DFT results

potassium iodide in Fm-3m, no. 225 by r²SCAN+D4 -> highest zone-center phonon frequency with LO-TO splitting 139 cm-1, ωLO(Γ) 139 cm-1; vs experiment: zone-centre LO phonon 138 cm⁻¹ (derived from TO frequency and measured dielectric constants, Lyddane-Sachs-Teller relation)
Br1 Cu1 Se3 in Pmna, no. 53 by AM05 -> bulk modulus B0 17 GPa
Fe7C3 in Pnma by r²SCAN+rVV10 -> cohesive energy E_coh 5.60 eV/atom
melilite-type Sr2CdGe2OS6 by r²SCAN+rVV10 -> cohesive energy E_coh 4.31 eV/atom
omeiite (OsAs2) in Pnnm, no. 58 by r2SCAN -> calculated minimum vertical gap between the valence and conduction bands 1.06 eV
NaCl-type ytterbium telluride by LAK -> TO phonon frequency at Γ 107 cm-1; vs experiment: zone-centre TO phonon 98 cm⁻¹ (IR)
nickel chromite in Fd-3m, no. 227 by r²SCANh -> calculated minimum vertical gap between the valence and conduction bands 2.88 eV; vs experiment: optical gap 1.8 eV (spinel, ceramic, 298 K, UV-Vis absorption)
fluorite-type SrCl2 in Fm-3m by HSE06 (remark: without LO-TO splitting) -> highest-frequency Γ mode without LO–TO splitting 176 cm-1
hcp Ho in P63/mmc by OFR2 -> c33 90.4 GPa, c44 28.8 GPa, c66 29.9 GPa; vs experiment: C33 81.1 GPa (hcp, 300 K), C44 26.1 GPa (hcp, 300 K)
ytterbium in Fm-3m, no. 225 by PBE -> longitudinal elastic wave velocity 2.15 km s⁻¹, shear wave velocity 1.27 km s⁻¹, Debye temperature θD 118 K; vs experiment: Yb (fcc, Fm-3m): longitudinal speed of sound 1820 m/s; Yb (phase not stated): Debye temperature 120 K (low temperature limit)
CaGeO3 perovskite in Pnma by AM05 -> isotropic shear modulus 106 GPa, E (polycrystalline average) 266 GPa, isotropic Poisson's ratio 0.254, c11 306 GPa, c12 114 GPa, c13 106 GPa; vs experiment: shear modulus 109 GPa (perovskite, isotropic aggregate value)
silver tungstate in Pnn2, no. 34 by HSE06+D3 (remark: without LO-TO splitting) -> highest-frequency Γ mode without LO–TO splitting 933 cm-1; vs experiment: Ag2WO4 (Fd-3m): highest zone-centre phonon 912 cm⁻¹ (powder, micro-Raman)
cubic GaV4S8 by B3LYP -> calculated VBM–CBM gap 1.59 eV; vs experiment: band gap 0.26 eV (cubic lacunar spinel, single crystal, 300 K, infrared reflectivity)
1T-tin diselenide by r2SCAN -> c-axis lattice parameter 6.513 Å; vs experiment: a = 3.811, c = 6.141 Å (diffraction)
beta-gallium(II) sulfide in P6_3/mmc, no. 194 by revPBE+D3 -> mean atomic volume 21.0 Å^3/atom; vs experiment: volume 21.57 Å³/atom (diffraction)
benitoite (BaTiSi3O9) by PBE0 -> calculated VBM–CBM gap 5.86 eV
Ca2CuO3 in Immm by LAK -> lattice parameter a 3.271 Å, cell length b 3.804 Å, c-axis lattice parameter 12.281 Å; vs experiment: a = 3.259, b = 3.779, c = 12.239 Å (diffraction, on the paper's own axes)
Co1 Ga3 in P4_2/mnm, no. 136 by PBE+D3 -> mean atomic volume 15.3 Å^3/atom; vs experiment: volume 15.33 Å³/atom (diffraction)
zircon-type cerium vanadate by BLYP -> bulk modulus B0 88 GPa; vs experiment: bulk modulus 125 GPa (zircon, powder, 300 K, high-pressure synchrotron XRD)
C15 LaPt2 by HSEsol -> heat of formation -1.20 eV/atom
δ-molybdenum mononitride in P6_3mc, no. 186 by PBEsol -> bulk modulus B0 367 GPa; vs experiment: bulk modulus 335 GPa (hexagonal delta, powder, synchrotron XRD in diamond-anvil cell)
Ni3Sn-type Mg0.75Cd0.25 by BLYP -> mean atomic volume 22.7 Å^3/atom
NiWO4 in P2/c by r²SCAN+rVV10 -> calculated VBM–CBM gap 2.14 eV; vs experiment: optical gap 3.0 eV (from a Tauc plot that assumes an indirect gap, at room temperature, by optical absorption, on a platelet of compacted powder)
D022 niobium trialuminide by r²SCAN0 -> heat of formation -0.60 eV/atom
lithium hexafluorozirconate in P-31m, no. 162 by BEEF-vdW -> calculated VBM–CBM gap 6.73 eV
zinc tungstate in P2/c, no. 13 by r²SCAN+D4 -> mean atomic volume 10.9 Å^3/atom; vs experiment: volume 11.03 Å³/atom (diffraction)
tellurium tetraiodide in I4_1/amd, no. 141, on the r2SCAN+rVV10 structure by r²SCANh -> calculated minimum vertical gap between the valence and conduction bands 2.30 eV
paraelectric antimony sulfoiodide by LAK -> mean atomic volume 33.6 Å^3/atom; vs experiment: volume 29.49 Å³/atom (diffraction)
α-ThSi2-type lanthanum disilicide by vdW-DF3-opt2 -> heat of formation -0.68 eV/atom; vs experiment: formation enthalpy -183 kJ/mol (298 K)
Ag6Mo10O33 in P-1 by RPBE (remark: it relaxed far from the starting structure; of the electrons alone, at long wavelengths) -> refractive index (RI) 1.83, linear birefringence 0.178
lead sesquioxide in P2_1/c, no. 14 by r2SCAN -> lattice parameter a 7.606 Å, cell length b 5.686 Å, c-axis lattice parameter 7.888 Å, lattice parameter β 112.97 °
Cu1 Rb2 S4 V1 in Fddd, no. 70 by r²SCAN+rVV10 -> heat of formation -1.21 eV/atom